Computed values

CaC2-type BaO$_2$ / r²SCAN / volume: 16.6 Å³ per atom [measured: volume 16.33 Å³/atom (diffraction)]
CoK$_2$O$_2$ (P2$_1$2$_1$2$_1$) / r²SCAN / largest atomic moment: 2.20 μB / magnetisation: 0.00 T / lead of parallel spins over the best other order: -40.7 meV per magnetic atom
chalcopyrite BeN$_2$Si, start: r²SCAN / G0W0@r²SCAN / least direct gap by G0W0 from r2SCAN: 5.72 eV / excess of the least direct gap over the band gap by G0W0 from r2SCAN: 0.00 eV
BaSb$_{12}$Y$_4$ (Im$\bar{3}$) / r²SCAN / volume: 34.5 Å³ per atom
H$_2$MgO$_5$P$_2$ (Fdd2) / PBE / volume: 24.9 Å³ per atom
O$_2$RbTm (R$\bar{3}$m) / r²SCAN (remark: 4f moments left out) / net moment: 0.00 μB per atom
SrAgAs (P63/mmc), element: Sr / PBEsol, harmonic / root-mean-square displacement of Sr along one axis at 298 K by PBEsol: 0.103 Å
LaY3Be2O8 (P21) / r²SCAN / energy of formation: -3.53 eV per atom